Calculated properties

Y6AlSb2 (space group P-62m, no. 189), (10-10)-oriented surface, 21.2 Å film / DFT-HSE06 / calculated band gap: 0.00 eV
Cu2CdGeSe2Te2 (space group P1) / DFT-PBEsol / calculated band gap: 0.00 eV
MgTi2Mo, (110) film, about 9 Å thick (on the ordered crystal's own axes) / MGGAC / calculated band gap: 0.00 eV
Ti5Sb (space group Cmmm, no. 65), (0 1 0)-oriented surface, 6.5 Å film / DFT-PBEsol / calculated band gap: 0.00 eV
SrCaAg (space group I4mm, no. 107) / DFT (LDA) / calculated band gap: 0.00 eV
Sr2GeN2 (space group Cmce, no. 64), (1 1 0)-oriented surface, 7.3 Å film / DFT-PBEsol / calculated band gap: 0.60 eV
KBa2BiO5 (space group Immm, no. 71), (1 0 0)-oriented surface, 8.6 Å film / vdW-DF3-opt2 / calculated band gap: 1.43 eV
TaNb3Ru4 (space group I4/mmm, no. 139) / optPBE-vdW / calculated band gap: 0.00 eV
Pt8Te7Se (space group R3m, no. 160) / rev-vdW-DF2 / calculated band gap: 0.00 eV
BaAuNiSn2 (space group P4/nmm, no. 129) / HISS+SOC / calculated band gap: 0.00 eV
PtGeTe (space group Pca21, no. 29) / HISS / calculated band gap: 0.50 eV
Ca2Fe2Ge2N (space group C2/m, no. 12), (0 1 0)-oriented surface, 9.8 Å film / DFT-HSE06 / calculated band gap: 0.00 eV
Au2In2SnBi (space group R3m) / r²SCAN+SOC / calculated band gap: 0.00 eV
ScNbO4 (space group Cmmm, no. 65) / DFT-r2SCAN / calculated band gap: 2.55 eV; vs measured: ScNbO4 (monoclinic wolframite-type, P2/c): band gap = 4.8 eV (powder, UV-vis diffuse reflectance)
K4CdBi2 (space group R-3m, no. 166), (11-20)-oriented surface, 12.2 Å film / DFT-HSE06 / calculated band gap: 0.74 eV
HfZr2Rh3 (space group Immm, no. 71), (0 1 0)-oriented surface, 8.7 Å film / DFT-HSE06 / calculated band gap: 0.00 eV